Na2ScInCl6 (space group R3) (+2.25% uniaxial strain along [1-100]) was studied in r2SCAN, where its calculated minimum direct energy gap equals 2.828 eV.
Within HSE06, rhombohedral Zn₅HgSSe₅ (space group R3) is found to have a calculated minimum direct energy gap of 1.908 eV.
Experimentally, MoO3 (orthorhombic alpha-MoO3, Pnma) has a smallest direct gap of 3.2 eV (nanostructure, diffuse reflectance spectroscopy). MoO3 (space group Cmcm) (+2% uniaxial strain along [100]) was studied in r²SCAN+rVV10, where its calculated minimum direct energy gap equals 1.135 eV.
Within HSE12s, monoclinic B₆As₅Sb (space group Cm) (-1% biaxial strain in the (001) plane) is found to have a calculated minimum direct energy gap of 1.753 eV.
cubic Ba₂AlNbO₆ (space group Fm3̄m) was studied in PBEsol, where its calculated minimum direct energy gap equals 3.080 eV.
Within HSE06, orthorhombic Ca₃CdS₄ (space group Pmmm) is found to have a calculated minimum direct energy gap of 3.228 eV and a median optical transition energy of 7.202 eV.
Experiment gives Ag3CuS2 (I41/amd) an optical gap of 1.05 eV (at room temperature, by diffuse reflectance, on a powder). tetragonal Ag₃CuS₂ (space group I4₁/a) (+0.8% biaxial strain in the (001) plane) was studied in r2SCAN, where its calculated minimum direct energy gap equals 1.427 eV.
monoclinic C₈H₆Se₂ (space group P2₁/c) was studied in HSE06+D3(BJ), where its calculated minimum direct energy gap equals 3.302 eV.
Within M06-2X, rhombohedral Rb₂K₂CdP₂ (space group R3̄m) is found to have a calculated minimum direct energy gap of 2.958 eV.
Within GLLB-SC, orthorhombic Na₂SeO₄ (space group Cmcm) is found to have a calculated minimum direct energy gap of 7.006 eV.
C5H4N2S2 (space group P21/m) was studied in HSE06+D3(BJ), where its calculated minimum direct energy gap equals 1.603 eV.
monoclinic C₅FeSe₅ (space group C2/c) (-1% biaxial strain in the (100) plane) was studied in r²SCAN+rVV10, where its calculated minimum direct energy gap equals 1.882 eV.